## BaTi2SnO6 (P4/mmm, #123)
MACE-MPA-0+D3(BJ) (machine-learned potential) results
shear modulus (Hill average): 85.48 GPa
Young's modulus (Hill average): 222.3 GPa
elastic constant C11: 324.0 GPa
elastic constant C12: 108.5 GPa
elastic constant C13: 123.1 GPa
elastic constant C33: 311.9 GPa

## wurtzite mercury selenide
MACE-MPA-0+D3(BJ) (machine-learned potential) results
shear modulus (Hill average): 9.63 GPa
Young's modulus (Hill average): 26.93 GPa
elastic constant C11: 56.53 GPa
elastic constant C12: 41.21 GPa
elastic constant C13: 32.50 GPa
elastic constant C33: 72.41 GPa
observed: HgSe (F-43m): shear modulus = 14.8 GPa (isotropic average of measured elastic constants)

## Hg2ZnTe3 (C2)
PBE results
shear modulus (Hill average): 10.55 GPa
Young's modulus (Hill average): 25.86 GPa
Poisson's ratio (Hill average): 0.225
longitudinal speed of sound in a polycrystal: 2.008 km/s
transverse speed of sound in a polycrystal: 1.196 km/s

## 2H-gallium phosphide
GFN1-xTB (tight binding) results
shear modulus (Hill average): 37.88 GPa
Young's modulus (Hill average): 96.05 GPa
elastic constant C11: 124.2 GPa
elastic constant C12: 48.20 GPa
elastic constant C13: 32.27 GPa
elastic constant C33: 146.3 GPa
observed: GaP (F-43m): shear modulus = 56.5 GPa, Young's modulus = 142 GPa

## NbSn3S8 (R-3m)
MACE-MPA-0 (machine-learned potential) results
shear modulus (Hill average): 21.93 GPa
Young's modulus (Hill average): 55.68 GPa
elastic constant C11: 75.48 GPa
elastic constant C12: 25.42 GPa
elastic constant C13: 19.76 GPa
elastic constant C33: 81.17 GPa

## CdSiMoO6 (P312)
PET-OMat-S+D3(BJ) (machine-learned potential) results
shear modulus (Hill average): 57.98 GPa
Young's modulus (Hill average): 152.3 GPa
elastic constant C11: 300.5 GPa
elastic constant C12: 146.8 GPa
elastic constant C13: 73.08 GPa
elastic constant C33: 148.6 GPa

## Co2Li11 (I-43m, #217)
SevenNet-l3i5 (machine-learned potential) results
remark: not the ground state
shear modulus (Hill average): 14.28 GPa
Young's modulus (Hill average): 35.61 GPa
elastic constant C11: 45.02 GPa
elastic constant C12: 12.66 GPa
elastic constant C44: 13.14 GPa
Poisson's ratio (Hill average): 0.247

## Co7Sn4 (P-6m2, #187)
PET-OMat-S (machine-learned potential) results
shear modulus (Hill average): 43.89 GPa
Young's modulus (Hill average): 118.3 GPa
elastic constant C11: 212.0 GPa
elastic constant C12: 121.5 GPa
elastic constant C13: 65.82 GPa
elastic constant C33: 237.3 GPa